## trigonal NbSi₂C₃ [P3m1]
SevenNet-0 (machine-learned potential) results
remark: without LO-TO splitting
highest optical phonon frequency at Γ: 835 cm^-1

## Sr4Hf4O11 [Amm2]
r²SCAN results
optical reflectance for 589 nm light: 12.60 %
RI at 589 nm: 2.055
extinction coefficient κ (λ = 589 nm): 0.268
RI at 193 nm: 2.420
extinction coefficient κ (λ = 193 nm): 0.802

## tetragonal Nb₈Au [I4/mmm], (001) in-plane biaxial strain of +1%
r²SCAN+SOC results
density of states within about 0.2 eV of the Fermi energy: 0.849 states/eV per atom

## monoclinic InGaAlTe₃ [Cm]
r²SCAN+D3(BJ) results
E_f: -0.43 eV atom⁻¹

## BaSbAs2 [C2/m], at 4 GPa
r²SCAN results
density of states within about 0.2 eV of the Fermi energy: 0.088 states/eV per atom

## orthorhombic Nb₂V₂PdIn [Cmm2], uniaxial strain ∥ [010]: -2.4%
r²SCAN results
V/N: 16.2 A^3/atom

## rhombohedral GeSi₆C₃ [R3m], 1.5 GPa
r²SCAN+rVV10 results
remark: doubtful: the cell's symmetry or starting geometry may have kept it from a lower structure
lattice parameter along the a axis: 3.050 angstrom
c lattice constant: 51.01 angstrom
density: 3.360 g/cm³
average nearest-neighbor distance ⟨dNN⟩: 1.983 angstrom
shortest Ge–neighbor distance in the first coordination shell: 2.146 angstrom
maximum first-shell Ge–neighbour separation r_max: 2.146 angstrom

## tetragonal Hf₃Ga₂ [P4/mbm], (001) in-plane biaxial strain of +3%
PET-OMAD-S (machine-learned potential) results
elastic strain energy: 12.44 meV atom⁻¹
mean in-plane stress (negative in compression): 2.223 GPa

## orthorhombic molybdenum(VI) oxide (MoO₃) [Cmcm], uniaxial strain ∥ [010]: +1%
HSE06 results
calculated band-gap energy: 1.10 eV
experiment: unstrained MoO3 (orthorhombic alpha-MoO3, Pnma): band gap 3.2 eV

## In2BSbAs2 [Imm2], -0.5% uniaxial strain along [100]
PBEsol results
V/N: 24.5 A^3/atom

## cubic Cd₃PbSe₄ [Pm3̄m]
LDA results
density of states within about 0.2 eV of the Fermi energy: 0.163 states/eV per atom
shear modulus (VRH average): 33.68 GPa
Hill Young's modulus EH: 87.46 GPa
elastic tensor component C11: 145.3 GPa
elastic tensor component C12: 35.71 GPa
elastic tensor component C44: 24.06 GPa

## cubic Ti₆NiAl [Pm3̄], (001) in-plane biaxial strain of -0.5%
r²SCAN results
V/N: 15.6 A^3/atom